Computed values

## Zn3S2Se (space group R3m)
DFT (PBEsol) results
average volume per atom: 20 Å3/atom

## hexagonal Ti4CuInC2 (space group P-6m2)
HSE03 results
average volume per atom: 14 Å3/atom

## tetragonal MgMoO4 (space group I4_1/amd)
rVV10 results
average volume per atom: 13 Å3/atom
lab value: MgMoO4 (C2/m): volume 13.23 Å³/atom (293 K, diffraction)

## tetragonal TiIr2Cu (space group P4/mmm)
DFT (r2SCAN) results
average volume per atom: 14 Å3/atom

## rhombohedral V3FeO6 (space group R3)
HSE03 results
average volume per atom: 10 Å3/atom

## tetragonal Ru2CuZn (space group P4mm)
hybrid DFT (HSE06) results
average volume per atom: 13 Å3/atom

## trigonal Ca2CdO3 (space group P-3m1)
DFT (PBEsol) results
average volume per atom: 13 Å3/atom

## rhombohedral BaCrF6 (space group R-3m), pressure: 4 GPa
DFT (LDA) results
average volume per atom: 12 Å3/atom
lab value: BaCrF6 (R-3m) at ambient pressure: volume 13.83 Å³/atom (diffraction)

## orthorhombic BaPtO3 (space group Cmcm)
DFT (r2SCAN) results
average volume per atom: 14 Å3/atom

## trigonal AuCuCoSn (space group P3m1)
DFT (LDA) results
average volume per atom: 16 Å3/atom

## triclinic Se2I2BrCl (space group P1)
HSE06+D3(BJ) results
average volume per atom: 35 Å3/atom

## tetragonal MoPt3Al2 (space group P4/mmm)
AM05 results
average volume per atom: 14 Å3/atom

## PdPt5 (space group C2/m)
hybrid DFT (HSE06) results
average volume per atom: 15 Å3/atom

## K2PtP2 (space group Cmcm)
DFT (LDA) results
average volume per atom: 24 Å3/atom

## tetragonal InAl3P2As2 (space group P-4m2), +1% strain applied along the [110] axis
PET-OMAD-S (machine-learned potential) results
average volume per atom: 23 Å3/atom

## orthorhombic MgCd3Te4 (space group Amm2)
PET-OMat-S (machine-learned potential) results
average volume per atom: 36 Å3/atom

## rhombohedral In5Al2As4P3 (space group R3m)
GFN1-xTB (tight binding) results
average volume per atom: 25 Å3/atom

## monoclinic Sr2CdPbS4 (space group P2/m)
DFT (r2SCAN) results
average volume per atom: 26 Å3/atom

## MgCdPb2N4 (space group I-4)
DFT (PBEsol) results
average volume per atom: 16 Å3/atom

## orthorhombic Hf3TiCN3 (space group Pmmm)
DFT (LDA) results
average volume per atom: 11 Å3/atom

## K2CaHfS4 (space group P2/m)
PET-OMat-S (machine-learned potential) results
average volume per atom: 25 Å3/atom

## cubic Ta2TiIr (space group Fm-3m)
hybrid DFT (HSE06) results
average volume per atom: 16 Å3/atom

## orthorhombic YMnRuGe2 (space group F222)
DFT (r2SCAN) results
average volume per atom: 17 Å3/atom

## Rb2LiRhF6 (space group Fm-3m)
B1WC results
average volume per atom: 14 Å3/atom

## trigonal Nb4S3Se2Te3 (space group P3m1)
r²SCAN+rVV10 results
average volume per atom: 23 Å3/atom

## hexagonal Ta2As (space group P-62m)
DFT (PBEsol) results
average volume per atom: 16 Å3/atom

## Mg4IrCu (space group I422)
DFT (r2SCAN) results
average volume per atom: 18 Å3/atom

## SrNiAgSi2 (space group F222)
hybrid DFT (HSE06) results
average volume per atom: 18 Å3/atom

## tetragonal SrC2, +1% equibiaxial strain in (100)
DFT (PBEsol) results
average volume per atom: 19 Å3/atom
lab value: unstrained SrC2 (I4/mmm): volume 19.09 Å³/atom (diffraction)

## TaMoRu3Co3 (space group P4mm)
hybrid DFT (HSE06) results
average volume per atom: 13 Å3/atom

## Zn3CdSeS2Te (space group Cm)
r²SCAN+D3(BJ)-ATM results
average volume per atom: 24 Å3/atom

## Mg5PdIn (space group P4/mmm)
r²SCAN-L results
average volume per atom: 21 Å3/atom